1. Ag1 La1 Ni4 [F-43m]: HSE06 hybrid DFT lowest optical phonon at the zone centre (negative if imaginary) 109.2 cm⁻¹
2. Ge1 In1 P1 [P6_3mc]: DFT (PBEsol) volume 21 Å³ per atom
3. Nb8 Ta1 Zr3 [R3m], under biaxial strain of +1% in the (10-10) plane: DFT (PBEsol) volume 19 Å³ per atom
4. Te4 Zr5 [I4/m], +3% strain along [100], no Poisson relaxation: DFT (PBEsol) computed band gap 0.0 eV
5. Al4 Ir1 Ni2 Pt1 [I4mm]: MACE-MPA-0 (machine-learned potential) elastic constant C44 95.65 GPa, Poisson's ratio (Hill average) 0.379, longitudinal speed of sound in a polycrystal 5.170 km/s, transverse speed of sound in a polycrystal 2.281 km/s, elastic Debye temperature 323.7 K
6. Co2 W1 Zn1 [P4/mmm], under biaxial strain of -1.6% in the (001) plane: DFT-LDA volume 12 Å³ per atom
7. hexagonal InGaO3, strained +1.5% in shear between [1-100] and [0001]: DFT (PBEsol) energy relative to the unstrained cell 0.749 meV/atom, shear stress 1.385 GPa
8. Al5 Ni2 Ta1 [I4/mmm]: HSE06 hybrid DFT formation energy -0.5 eV per atom
9. Co1 Pd2 [I4/mmm]: HSE06 hybrid DFT (remark: doubtful: it includes the strain energy of another functional's geometry) formation energy -0.4 eV per atom
10. Nb2 Pt2 S10 V1 [P-3m1]: HSE06+D3(BJ) net magnetic moment 0.1 μB per atom
11. KBrI6 [R-3m]: DD-RSH-CAM computed band gap 2.3 eV
12. Hg2CaGe [Fm-3m]: DFT (PBEsol) formation energy -0.3 eV per atom
13. Cs1 P1 Zn1 [P-6m2], -1.6% uniaxial strain parallel to [1-100]: PBEsol+D3(BJ) computed band gap 0.6 eV
14. silver selenide (Ag2Se) [Cmcm]: SevenNet-l3i5 (machine-learned potential) (remark: doubtful: it relaxed to a cell whose proportions differ from the given one's by over 8%) bulk modulus 23 GPa
15. zinc telluride (ZnTe) [P6_422], under biaxial strain of -2% in the (10-10) plane: SG4 computed band gap 0.5 eV [experimental value: unstrained ZnTe (zinc blende, F-43m): band gap = 2.25 eV]
16. Cu1 Ga2 Te4 [I-42m], starting space group Fmm2: DFT-LDA formation energy -0.2 eV per atom
17. F6 Pt1 Ta1 [C2/m]: rev-vdW-DF2 density of states within about 0.2 eV of the Fermi level 0.498 states/eV per atom
18. Co1 Pd1 Ti2 [P4/mmm]: r2SCAN meta-GGA density 7.706 g/cm³, mean distance to the nearest neighbour 2.615 Å, lattice constant a 2.810 Å, lattice constant c 7.127 Å, mean distance from the Pd site to its 12 nearest neighbours 2.793 Å
19. Fe5 Ge3 [I4/mcm]: r2SCAN meta-GGA volume 13 Å³ per atom
20. Cr1 Mn2 Pt1 [Fm-3m]: r2SCAN meta-GGA (remark: doubtful) density of states within about 0.2 eV of the Fermi level 1.025 states/eV per atom, mean Fermi velocity 1.911 10⁵ m/s, spin polarisation near the Fermi level 46.69 %, elastic constant C11 160.3 GPa, elastic constant C12 124.7 GPa, elastic constant C44 94.84 GPa
21. bismuth tantalate (BiTaO4) [Cmc2_1]: DFT (PBEsol) computed smallest direct gap 3.103 eV [experimental value: BiTaO4 (P-1): band gap = 2.77 eV (powder, UV-visible diffuse reflectance)]
22. Au3 C6 N6 Na1 Pd1 [P312], at p = 12 GPa: r2SCAN meta-GGA change in volume -20.93 %
23. Cs3 I4 K1 [Cmmm]: DFT-LDA mean electron effective mass 0.30 electron masses
24. Ca2In [Cmcm]: optB88-vdW (remark: doubtful: it includes the strain energy of another functional's geometry) energy relative to the P-62m structure 82.27 meV/atom
25. C2 Hf3 Sb1 [P6_3/mmc], under biaxial strain of -1.5% in the (0001) plane: AM05 density of states within about 0.4 eV of the Fermi level 0.312 states/eV per atom
26. aluminum chloride (AlCl3) [R-3]: LDA+U computed band gap 5.1 eV
27. Al1 As1 In1 P1 [Cm]: evGW0@r²SCAN computed band gap 2.0 eV
28. Au1 Cu4 [I4/mmm]: r2SCAN meta-GGA volume 13 Å³ per atom
29. Mo1 Nb3 W4 [I4/mmm], at p = 2.5 GPa: DFT (PBEsol) volume 16 Å³ per atom
30. Ag1 Cu1 Hf2 K2 Se6 [Amm2], at the lattice parameters of K2CuAgHf2S6: rev-vdW-DF2 (remark: doubtful: the gap is so narrow that the bands may be crossed or inverted) computed smallest direct gap 0.120 eV
31. Co1 Fe1 Ni1 [Amm2], at the lattice parameters of FePtNi: DFT (PBEsol) computed band gap 0.0 eV
32. Cu3 W1 [Pmmn], at the lattice parameters of WNi3: HSE03 computed band gap 0.0 eV